When Ni2Ge (P63/mmc) (+1% biaxial strain in the (11-20) plane) is calculated with PET-OMat-S (machine-learned potential), the strain energy E_s is 1.502 meV per atom and the mean in-plane normal stress in the tension-positive convention is 1.960 GPa.
We ran BEEF-vdW on TaN (tantalum nitride) (No. 194) and found that its atomic volume is 10.8 A^3/atom. In experiments on it, the volume is 9.89 Å³/atom (diffraction).
We ran PET-OMAD-S (machine-learned potential) on Pd₃Sn (No. 59) (remark: without LO-TO splitting) and found that its highest phonon wavenumber at q = 0 (without LO–TO splitting) is 209 cm⁻¹.
We ran r2SCAN on Si₃Ge₇ (No. 160) (-1% (0001) biaxial strain) and found that its lattice constant a is 3.920 Å, its cell length c is 48.64 Å, its ρ is 4.562 g/cc, its mean distance to the closest neighbouring atom is 2.404 Å, its shortest Ge–X distance (X in the first shell) is 2.395 Å and its maximum distance from Ge to its first-shell neighbors is 2.448 Å.
We ran r2SCAN on AlInN₂ (No. 115) (+1% axial strain in the [100] direction) and found that its theoretical direct band gap is 1.499 eV. Experiment gives Al0.5In0.5N (alloy, wurtzite, P63mc) an optical gap of 2.56 eV (film, sputtered on sapphire, degenerate n-type 10^20-10^21 cm-3, Burstein-Moss shifted).
When Ni2CuAgC8N8 (Amm2) is calculated with r2SCAN+D3(BJ) (remark: doubtful: two programs disagree under rVV10), the E_mix (ref. NiCuC₄N₄ and NiAgC₄N₄, both Cmcm) is 11.48 meV per atom.
When Ru₂NiAl₃ (No. 123) is calculated with HSE06 (remark: without LO-TO splitting), the highest phonon wavenumber at q = 0 (without LO–TO splitting) is 379 cm⁻¹.
When Ru₃Pt (No. 221) (lattice parameters set to Fe₃Pt values) is calculated with HSE06, the wavenumber of the lowest-lying optical phonon at the Brillouin zone centre (negative if imaginary) is 143.6 cm⁻¹.
When Li₂YO₆I (No. 148) is calculated with PBEsol, the isotropic shear modulus μ (Hill approximation) is 64.68 GPa, the modulus of elasticity (Hill average) is 162.4 GPa, the elastic stiffness coefficient c11 is 197.8 GPa, the elastic stiffness coefficient c12 is 51.27 GPa and the elastic stiffness coefficient c13 is 78.42 GPa.
When MnFeNiGa (No. 216) (pressure: 5 GPa) is calculated with WC, the net magnetization is 1.00 μ_B/atom. Experimentally, MnFeNiGa (F-43m) at ambient pressure has a saturation moment per atom of 0.8625 μB (5 K, SQUID magnetometry).
We ran r2SCAN on In2Ga2N3As (Pmm2) (+3.6% biaxial strain in the (010) plane) (remark: without LO-TO splitting) and found that its highest phonon wavenumber at q = 0 (without LO–TO splitting) is 535 cm⁻¹.
We ran r2SCAN on SrSbAs (No. 156) (lattice parameters set to BaSbAs values) and found that its density of electronic states g(E) within roughly 0.2 eV on either side of the Fermi level is 0.255 states/eV per atom, its orientationally averaged unscreened plasma frequency is 2.666 eV, its free-carrier plasma energy in the ab plane is 3.187 eV, its Drude plasma frequency for light polarized along c is 1.003 eV, its product of resistivity and electron mean free path, averaged over directions is 51.55 10⁻¹⁶ Ω m² and its product of resistivity and electron mean free path in the ab plane is 38.40 10⁻¹⁶ Ω m².
We ran LDA on GeO (Pmn21) (remark: without LO-TO splitting) and found that its highest phonon wavenumber at q = 0 (without LO–TO splitting) is 614 cm⁻¹.
We ran PBEsol on TiAuIn₂ (No. 123) and found that its wavenumber of the lowest-lying optical phonon at the Brillouin zone centre (negative if imaginary) is 59.34 cm⁻¹, its phonon-limited in-plane resistivity ρ_ab at 300 K is 22.88 μΩ·cm, its ρ_ph(300 K) along c is 16.06 μΩ·cm, its λ is 0.258 and its electron mean free path (EMFP) at 300 K is 8.695 nm.
We ran LDA on MgLa₂Zn₃Al₄ (No. 115) and found that its atomic volume is 19.7 A^3/atom.
When NbHfTaC₃ (No. 44) (lattice parameters set to VHfTaC₃ values) is calculated with PBEsol, the intrinsic resistivity at 300 K is 13.1 μΩ·cm.
When ZrTi₃Au₄ (No. 99) is calculated with TM, the density of electronic states g(E) within roughly 0.2 eV on either side of the Fermi level is 0.548 states/eV per atom.
When Hf₃TaN (No. 221) is calculated with PBEsol, the density of electronic states g(E) within roughly 0.2 eV on either side of the Fermi level is 0.565 states/eV per atom, the isotropic shear modulus μ (Hill approximation) is 103.9 GPa, the modulus of elasticity (Hill average) is 261.6 GPa, the elastic stiffness coefficient c11 is 297.3 GPa, the elastic stiffness coefficient c12 is 122.9 GPa and the elastic stiffness coefficient c44 is 116.7 GPa.
We ran LDA on TiPtSi (No. 216) (+1% (110) biaxial strain) and found that its strain energy E_s is 2.889 meV per atom and its mean in-plane normal stress in the tension-positive convention is 3.079 GPa.
When Nb₂Pt (No. 140) (-0.8% (001) biaxial strain) is calculated with PBEsol (remark: without LO-TO splitting), the highest phonon wavenumber at q = 0 (without LO–TO splitting) is 266 cm⁻¹.
When Sc₆SiGeC₂ (No. 225) (+0.8% (001) biaxial strain) is calculated with LDA, the density of electronic states g(E) within roughly 0.2 eV on either side of the Fermi level is 0.485 states/eV per atom.
When B₂NP (No. 122) is calculated with PBEsol, the wavenumber of the lowest-lying optical phonon at the Brillouin zone centre (negative if imaginary) is 391.2 cm⁻¹, the direction-averaged optical dielectric constant is 7.864, the average κ_L at 300 K is 218.9 W/m·K, the lattice contribution to the thermal conductivity normal to the c axis at 300 K is 227.6 W/m·K, the lattice thermal conductivity in the c direction at 300 K is 201.5 W/m·K and the isotopically pure lattice thermal conductivity κ_pure at 300 K, averaged over x, y and z is 235.5 W/m·K.
We ran r2SCAN on Ru₄Al₃Sn (No. 47) and found that its density of electronic states g(E) within roughly 0.2 eV on either side of the Fermi level is 0.700 states/eV per atom.
We ran r2SCAN on Hf4ZnCu (P4/mmm) and found that its intrinsic resistivity at 300 K is 42.9 μΩ·cm.